{"formula": "Ba4O3", "sg": "P-43m, No. 215", "case": "+1.2% biaxial strain in the (111) plane", "xc": "MACE-MPA-0 (machine-learned potential)", "mean atomic volume [Å³ per atom]": 33.3}
{"formula": "ordered AlP0.25As0.75", "sg": "R3m, No. 160", "xc": "PET-OMAD-S (machine-learned potential)", "mean atomic volume [Å³ per atom]": 22.3}
{"formula": "Rh2Cu3", "sg": "I4/mmm", "case": "at 8 GPa", "xc": "r2SCAN meta-GGA", "calculated Eg [eV]": 0.00}
{"formula": "AlGaNP", "sg": "P3m1, No. 156", "case": "at 3 GPa", "xc": "r2SCAN meta-GGA", "lowest Γ-point phonon frequency excluding acoustic modes (imaginary reported as negative) [1/cm]": 121.2}
{"formula": "GaSc4C2Sb", "sg": "P-6m2, No. 187", "xc": "DFT (PBEsol)", "remark": "doubtful: the average over energy may be far from the value at the Fermi level itself, and can even change the other way", "density of states within about 0.2 eV of the Fermi energy [states/eV per atom]": 0.409}
{"formula": "Ba2Cd2O2SeTe", "sg": "P3m1", "case": "on the lattice of Ba2Zn2O2SeTe", "xc": "r2SCAN meta-GGA", "average nearest-neighbor distance [Å]": 2.354, "mean distance between the Cd site and its first-shell neighbors [Å]": 2.100}
{"formula": "Hg3Zn3Se5Te", "sg": "P3m1, No. 156", "xc": "r2SCAN meta-GGA", "calculated Eg [eV]": 0.00}
{"formula": "Zn2Pt2LaMg", "sg": "P-3m1, No. 164", "xc": "DFT (PBEsol)", "incompressibility [GPa]": 105}
{"formula": "wurtzite CdO", "sg": "P6_3mc, No. 186", "xc": "r2SCAN meta-GGA", "mean atomic volume [Å³ per atom]": 16.5, "experiment": "CdO (Fm-3m): volume = 12.94 Å³/atom (diffraction)"}
{"formula": "ScYNa2SeS3", "sg": "Pm, No. 6", "xc": "MACE-MPA-0 (machine-learned potential)", "mean atomic volume [Å³ per atom]": 22.6}
{"formula": "ordered BaSe0.5Te0.5", "sg": "P4/mmm, No. 123", "xc": "PET-OMat-S (machine-learned potential)", "mean atomic volume [Å³ per atom]": 41.1}
{"formula": "InPtHfLi", "sg": "F-43m, No. 216", "xc": "PET-OMAD-S (machine-learned potential)", "longitudinal wave velocity of the polycrystalline aggregate [km s⁻¹]": 4.180, "polycrystalline transverse sound velocity [km s⁻¹]": 2.220, "Debye temperature from elastic constants [K]": 289.1}
{"formula": "epsilon-FeSi-type NiSi", "case": "-2.4% uniaxial strain along [001]", "xc": "r2SCAN meta-GGA", "ρ_calc [g/cm^3]": 6.492, "average nearest-neighbor distance [Å]": 2.338, "minimum distance from Ni to its nearest neighbors [Å]": 2.338, "longest Ni bond length in the first coordination shell [Å]": 2.425, "mean lateral strain ε_lat [%]": 1.093, "experiment": "unstrained NiSi (B31 (MnP type), Pnma): density = 5.86 g/cm³"}
{"formula": "CdNaPO4", "sg": "I-4, No. 82", "xc": "HSE06 hybrid DFT", "calculated smallest direct gap [eV]": 5.495}
{"formula": "MoReS3Te", "sg": "P3m1, No. 156", "case": "at 1.5 GPa", "xc": "vdW-DF3-opt1", "density of states within about 0.2 eV of the Fermi energy [states/eV per atom]": 0.353}
{"formula": "V5Ru3", "sg": "Cmmm", "xc": "PET-OMat-S (machine-learned potential)", "mean atomic volume [Å³ per atom]": 13.5}
{"formula": "AlRh2Ti", "sg": "Fm-3m, No. 225", "xc": "DFT (PBEsol)", "mean atomic volume [Å³ per atom]": 13.8}
{"formula": "AgW5", "sg": "Cmmm, No. 65", "xc": "r2SCAN meta-GGA", "remark": "without LO-TO splitting", "ω_max(Γ) [1/cm]": 205}
{"formula": "Mg2Si", "sg": "Fm-3m, No. 225", "case": "+1% biaxial strain in the (001) plane", "xc": "PET-MAD-S 1.6 (machine-learned potential)", "mean atomic volume [Å³ per atom]": 21.5, "experiment": "unstrained Mg2Si (Fm-3m): volume = 21.34 Å³/atom (diffraction)"}
{"formula": "ordered In0.2Al0.8P0.6As0.4", "sg": "Imm2, No. 44", "case": "-1.2% biaxial strain in the (001) plane", "xc": "r2SCAN meta-GGA", "remark": "without LO-TO splitting", "ω_max(Γ) [1/cm]": 452}
{"formula": "MgHgSeTe", "sg": "P3m1", "xc": "PET-OMat-S (machine-learned potential)", "mean atomic volume [Å³ per atom]": 32.2}
{"formula": "ZnSrSb", "sg": "P6_3/mmc, No. 194", "xc": "PET-OMAD-S (machine-learned potential)", "arithmetic mean of the Voigt and Reuss shear moduli [GPa]": 17.98, "isotropic Young's modulus in the Voigt–Reuss–Hill (VRH) scheme [GPa]": 47.22, "elastic stiffness c11 [GPa]": 67.86, "elastic stiffness c12 [GPa]": 43.70, "elastic stiffness c13 [GPa]": 26.55, "elastic stiffness c33 [GPa]": 56.65}
{"formula": "ordered PbS0.25Se0.5Te0.25", "sg": "P4/mmm, No. 123", "case": "+0.5% biaxial strain in the (001) plane", "xc": "PET-MAD-S 1.6 (machine-learned potential)", "mean atomic volume [Å³ per atom]": 30.6}
{"formula": "ordered CuIn0.5Ga0.5Te2", "sg": "I-42m, No. 121", "xc": "N12", "remark": "without LO-TO splitting", "ω_max(Γ) [1/cm]": 212}